Computed values

Cr₂BrCl₄F [P1]
functional: r²SCAN+rVV10
remark: the magnetic order is undecided
largest local moment: 2.44 μ_B
Js: 0.40 T
energy by which FM order is favored over the best competing order: 0.0 meV per magnetic atom

CoNiGa₂ [Fm3̄m]
functional: r2SCAN
largest local moment: 1.18 μ_B
Js: 0.33 T
abs((N_↑ − N_↓)/(N_↑ + N_↓)) at EF: 23 %
energy by which FM order is favored over the best competing order: 35 meV per magnetic atom

Ni₃VS₄ [P4̄3m]
functional: PBE
largest local moment: 0.50 μ_B
Js: 0.17 T
abs((N_↑ − N_↓)/(N_↑ + N_↓)) at EF: 15 %
energy by which FM order is favored over the best competing order: 6 meV per magnetic atom

LaMgSb2 [P4/nmm]
functional: r²SCAN+rVV10
largest local moment: 0.11 μ_B
Js: 0.04 T
abs((N_↑ − N_↓)/(N_↑ + N_↓)) at EF: 40 %
energy by which FM order is favored over the best competing order: 15 meV per magnetic atom

Eu₂H₃Br [P3̄m1]
functional: r2SCAN
remark: the magnetic order is undecided
largest local moment: 6.66 μ_B
Js: 1.61 T
energy by which FM order is favored over the best competing order: 0.0 meV per magnetic atom

Pr₂Rh₃Ge₅ [Ibam]
functional: r2SCAN
remark: 4f moments left out; the magnetic order is undecided
largest local moment: 0.18 μ_B
Js: 0.00 T
abs((N_↑ − N_↓)/(N_↑ + N_↓)) at EF: 0.0 %
energy by which FM order is favored over the best competing order: -2 meV per magnetic atom

Ba3TiTe5 [Imm2]
functional: r²SCAN+rVV10
remark: the magnetic order is undecided
largest local moment: 1.23 μ_B
Js: 0.03 T
abs((N_↑ − N_↓)/(N_↑ + N_↓)) at EF: 61 %

ThTiSb [I4/mmm]
functional: r²SCAN+rVV10
largest local moment: 1.32 μ_B
Js: 0.00 T
abs((N_↑ − N_↓)/(N_↑ + N_↓)) at EF: 0.0 %
energy by which FM order is favored over the best competing order: -63 meV per magnetic atom

GdNiBC [P4/nmm]
functional: r2SCAN
remark: the magnetic order is undecided
largest local moment: 6.92 μ_B
Js: 1.67 T
abs((N_↑ − N_↓)/(N_↑ + N_↓)) at EF: 29 %
energy by which FM order is favored over the best competing order: 1 meV per magnetic atom

ScNi₃ [R3̄m]
functional: r2SCAN
largest local moment: 0.34 μ_B
Js: 0.15 T
abs((N_↑ − N_↓)/(N_↑ + N_↓)) at EF: 45 %
energy by which FM order is favored over the best competing order: 8 meV per magnetic atom

Sc₃Ni₄Sn₃ [P3m1]
functional: r2SCAN
largest local moment: 0.55 μ_B
Js: 0.00 T
abs((N_↑ − N_↓)/(N_↑ + N_↓)) at EF: 0.0 %
energy by which FM order is favored over the best competing order: -1 meV per magnetic atom

Mg₂HfNi₂ [I4mm]
functional: r2SCAN
remark: the magnetic order is undecided
largest local moment: 0.40 μ_B
Js: 0.02 T
abs((N_↑ − N_↓)/(N_↑ + N_↓)) at EF: 6 %
energy by which FM order is favored over the best competing order: -0.3 meV per magnetic atom

Zr₃Tl₂P₂ [P3̄m1]
functional: r²SCAN+rVV10
largest local moment: 0.15 μ_B
Js: 0.07 T
abs((N_↑ − N_↓)/(N_↑ + N_↓)) at EF: 13 %
energy by which FM order is favored over the best competing order: 4 meV per magnetic atom

Mn₃SnC [Pm3̄m]
functional: r2SCAN
largest local moment: 3.04 μ_B
Js: 0.00 T
abs((N_↑ − N_↓)/(N_↑ + N_↓)) at EF: 0.0 %
energy by which FM order is favored over the best competing order: -86 meV per magnetic atom
measured: ordered moment = 2.3 μB (cubic antiperovskite, for Mn, 6 K, neutron powder diffraction), saturation moment per atom = 0.42 μB (perovskite, ferromagnetic, per Mn atom)

AuBe5-type ZrNi₅
functional: PBE
largest local moment: 0.28 μ_B
Js: 0.09 T
abs((N_↑ − N_↓)/(N_↑ + N_↓)) at EF: 28 %
energy by which FM order is favored over the best competing order: 5 meV per magnetic atom

CoCuGa₂ [Fm3̄m]
functional: r2SCAN
largest local moment: 0.87 μ_B
Js: 0.00 T
abs((N_↑ − N_↓)/(N_↑ + N_↓)) at EF: 0.0 %
energy by which FM order is favored over the best competing order: -32 meV per magnetic atom

UNiAs₂ [P4/nmm]
functional: r2SCAN
largest local moment: 2.18 μ_B
Js: 0.00 T
abs((N_↑ − N_↓)/(N_↑ + N_↓)) at EF: 0.0 %
energy by which FM order is favored over the best competing order: -12 meV per magnetic atom

manganese silicon telluride (Mn₃Si₂Te₆) [P3̄1c]
functional: r2SCAN
largest local moment: 4.47 μ_B
Js: 0.19 T
energy by which FM order is favored over the best competing order: -51 meV per magnetic atom
measured: ordered moment = 4.2 μB (single crystal, for Mn, 4 K, single-crystal neutron diffraction)

BaLaAl₆ [Pmma]
functional: r2SCAN
largest local moment: 0.04 μ_B
Js: 0.02 T
abs((N_↑ − N_↓)/(N_↑ + N_↓)) at EF: 3 %

Gd₂TeS₂ [Immm]
functional: r²SCAN+rVV10
largest local moment: 6.97 μ_B
Js: 0.00 T
energy by which FM order is favored over the best competing order: -6 meV per magnetic atom

Ni2Ga [P2/m]
functional: r2SCAN
remark: the magnetic order is undecided
largest local moment: 0.35 μ_B
Js: 0.07 T
abs((N_↑ − N_↓)/(N_↑ + N_↓)) at EF: 20 %
energy by which FM order is favored over the best competing order: 1 meV per magnetic atom

ScCoNi [Imma]
functional: r2SCAN
largest local moment: 1.44 μ_B
Js: 0.31 T
abs((N_↑ − N_↓)/(N_↑ + N_↓)) at EF: 44 %
energy by which FM order is favored over the best competing order: 16 meV per magnetic atom

Zr2ReNi [Fm-3m]
functional: r²SCAN+rVV10
largest local moment: 0.56 μ_B
Js: 0.00 T
abs((N_↑ − N_↓)/(N_↑ + N_↓)) at EF: 0.0 %
energy by which FM order is favored over the best competing order: -27 meV per magnetic atom

full-Heusler Fe₂VSi
functional: r2SCAN
largest local moment: 1.45 μ_B
Js: 0.00 T
abs((N_↑ − N_↓)/(N_↑ + N_↓)) at EF: 0.0 %
energy by which FM order is favored over the best competing order: -98 meV per magnetic atom

ThVB₄ [Cmmm]
functional: r2SCAN
largest local moment: 0.99 μ_B
Js: 0.00 T
abs((N_↑ − N_↓)/(N_↑ + N_↓)) at EF: 0.0 %
energy by which FM order is favored over the best competing order: -58 meV per magnetic atom

HfZrSe [P4/nmm]
functional: r²SCAN+rVV10
remark: the magnetic order is undecided
largest local moment: 0.21 μ_B
Js: 0.00 T
abs((N_↑ − N_↓)/(N_↑ + N_↓)) at EF: 0.0 %
energy by which FM order is favored over the best competing order: -0.6 meV per magnetic atom

Gd₃AlN [Pm3̄m]
functional: r2SCAN
largest local moment: 7.00 μ_B
Js: 2.25 T
abs((N_↑ − N_↓)/(N_↑ + N_↓)) at EF: 38 %
energy by which FM order is favored over the best competing order: 11 meV per magnetic atom

GdNiGe3 [Cmmm]
functional: r2SCAN
largest local moment: 7.09 μ_B
Js: 0.00 T
abs((N_↑ − N_↓)/(N_↑ + N_↓)) at EF: 0.0 %
energy by which FM order is favored over the best competing order: -6 meV per magnetic atom

CaY2Pd [Cmcm]
functional: r2SCAN
largest local moment: 0.17 μ_B
Js: 0.13 T
abs((N_↑ − N_↓)/(N_↑ + N_↓)) at EF: 9 %

YCoGa2 [Cmcm]
functional: r2SCAN
largest local moment: 0.92 μ_B
Js: 0.00 T
abs((N_↑ − N_↓)/(N_↑ + N_↓)) at EF: 0.0 %
energy by which FM order is favored over the best competing order: -14 meV per magnetic atom

EuCo₂P₂ [I4/mmm]
functional: r2SCAN
remark: the magnetic order is undecided
largest local moment: 6.73 μ_B
Js: 1.23 T
abs((N_↑ − N_↓)/(N_↑ + N_↓)) at EF: 37 %
energy by which FM order is favored over the best competing order: 5 meV per magnetic atom

LaCoSi₂ [Cmcm]
functional: r2SCAN
remark: the magnetic order is undecided
largest local moment: 0.51 μ_B
Js: 0.00 T
abs((N_↑ − N_↓)/(N_↑ + N_↓)) at EF: 0.0 %
energy by which FM order is favored over the best competing order: -2 meV per magnetic atom